Calculated properties

When the (1 0 0) surface plane of MgZn2S3 (Fdd2, no. 43) is calculated with r2SCAN, the E_vac − E_VBM is 6.44 eV.

When BiAl(BO3)2 (C2, no. 5) is calculated with r²SCAN+rVV10, the atomic volume is 12.2 Å³/atom.

We ran r²SCAN+rVV10 on the (1 0 0) surface plane of Hg2CdTeSe2 (Cmc21, no. 36) and found that its E_vac − E_VBM is 5.55 eV.

When LaNb7O19 (P321, no. 150) is calculated with r2SCAN, the atomic volume is 12.6 Å³/atom. In the lab, LaNb7O19 (P321) shows a volume of 12.58 Å³/atom (diffraction).

When USc2Ni9 (R-3m, no. 166) is calculated with r2SCAN, the mass per unit volume is 8.97 g/cm³, the E_compound − E_competing phases is -17 meV per atom, the energy of cohesion is 4.99 eV per atom and the total DOS at the Fermi energy is 0.84 per eV per atom.

We ran HSE06 on bixbyite diindium trioxide and found that its calculated energy gap is 2.64 eV. Measurements on In2O3 (Ia-3) find an optical gap of 3.7 eV (roughly, the onset of strong absorption, above a weak onset, at an unstated temperature).

We ran evGW0 from r²SCAN on TeSe2 (C2) and found that its minimum vertical QP gap in eigenvalue-only self-consistent GW with fixed W (evGW0) is 1.33 eV.

We ran r²SCAN+U on NiAsO3 (P1, no. 1) and found that its minimum optical phonon frequency at q = 0 is 137 1/cm.

We ran r²SCAN+rVV10 on Rb2Te3 (Pnma, no. 62) and found that its atomic volume is 40.1 Å³/atom. In the lab, it shows a volume of 40.83 Å³/atom (diffraction).

When the (0001) surface of Er3Ni7Be2 (R-3m) (no spin) is calculated with r2SCAN, the surface energy is 1.86 J/m².

When interstitial H in theta-TaN (P-6m2) is calculated with r2SCAN, the H–host binding energy for a single guest atom is -1.08 eV, the lattice volume expansion due to a single hydrogen interstitial is 2.5 Å3 and the H-induced change in net cell magnetic moment (one atom added) is 0.00 Bohr magnetons.

We ran r2SCAN on the (0 0 1) surface plane of Fe11Pt5 (P4/mmm, no. 123) and found that its surface energy is 2.25 J/m².

When BiGa3Te2 (I4/mmm, no. 139) is calculated with r²SCAN+rVV10, the mass per unit volume is 7.42 g/cm³, the E_compound − E_competing phases is 162 meV per atom, the energy of cohesion is 2.89 eV per atom and the total DOS at the Fermi energy is 0.34 per eV per atom.

We ran r²SCAN+rVV10 on neodymium sulfoiodide (R-3m, no. 166) (remark: 4f moments left out) and found that its net magnetic moment μ is 0.00 μB per atom.

When ordered SrSe0.5S0.5 (R-3m, no. 166) is calculated with r2SCAN, the formation energy from the elements is -2.41 eV per atom.

We ran r²SCAN+rVV10 on HgSn4S8 (R-3m) and found that its formation energy from the elements is -0.43 eV per atom.